According to PBEsol, NbCrN (P4/nmm) (+2% axial strain in the [001] direction) has a mean atomic volume of 11.0 Å³/atom. In the lab, unstrained NbCrN (P4/nmm) shows a volume of 11.36 Å³/atom (diffraction).
According to MS0, ScAlN2 (P-4m2) (at 2 GPa) has a mean atomic volume of 12.3 Å³/atom.
According to optB88-vdW, Hf3Te5Se (R3) has a mean atomic volume of 30.9 Å³/atom.
According to GFN1-xTB (tight binding), GeSn (Pmma) has a mean atomic volume of 28.3 Å³/atom.
At the PBEsol level, Cd3Zn3S2Se4 (P3m1) (-1.6% axial strain in the [1-100] direction) shows a mean atomic volume of 23.9 Å³/atom.
At the PBEsol level, LaPtSn2Si (I4mm) shows a mean atomic volume of 22.4 Å³/atom.
At the r2SCAN-L level, Ti3MoC4 (R-3m) shows a mean atomic volume of 10.2 Å³/atom.
According to HSE06, TaW4Ru (P-3m1) has a mean atomic volume of 15.7 Å³/atom.
At the Stillinger-Weber (force field) level, HgCd2S2Te (P3m1) shows a mean atomic volume of 27.6 Å³/atom.
According to SevenNet-l3i5 (machine-learned potential), ZrNbVN3 (P-3m1) has a mean atomic volume of 10.5 Å³/atom.
According to PBEsol, HfPd2Al (P4/mmm) has a mean atomic volume of 15.6 Å³/atom.
According to r2SCAN+D3(BJ), In2Ga2S3Se (R3m) has a mean atomic volume of 24.7 Å³/atom.
According to LDA, ScAlPAs (R3m) has a mean atomic volume of 23.5 Å³/atom.
At the r2SCAN level, InGa3As4 (Amm2) shows a mean atomic volume of 25.5 Å³/atom.
According to SevenNet-0 (machine-learned potential), SrGeF6 (Fm-3m) (+2.4% equibiaxial strain in (111)) has a mean atomic volume of 19.2 Å³/atom.
According to r2SCAN, RbN3 (P4/mmm) has a mean atomic volume of 19.5 Å³/atom.
According to PBEsol, AlB2-type MgB2 (P6/mmm) has a mean atomic volume of 9.5 Å³/atom. As measured, it has a volume of 9.68 Å³/atom (diffraction).
At the GFN1-xTB (tight binding) level, Ga6PAs5 (C222) shows a mean atomic volume of 23.8 Å³/atom.
According to GFN1-xTB (tight binding), Ga2AlAs3 (P3m1) (at p = 4 GPa) has a mean atomic volume of 21.9 Å³/atom.
At the HISS level, Sr2Zn3Al (P-6m2) shows a mean atomic volume of 26.5 Å³/atom.
At the r2SCAN+rVV10 level, LaIrP (I41md) shows a mean atomic volume of 20.4 Å³/atom.
At the MACE-MPA-0+D3(BJ) (machine-learned potential) level, Cs2Cd3Zr2S8 (P-1) shows a mean atomic volume of 29.3 Å³/atom.
According to PET-OMat-S (machine-learned potential), SrCuSi (P63/mmc) has a mean atomic volume of 22.8 Å³/atom.
At the HSE06 level, In4Al4NAs7 (R3m) shows a mean atomic volume of 23.8 Å³/atom.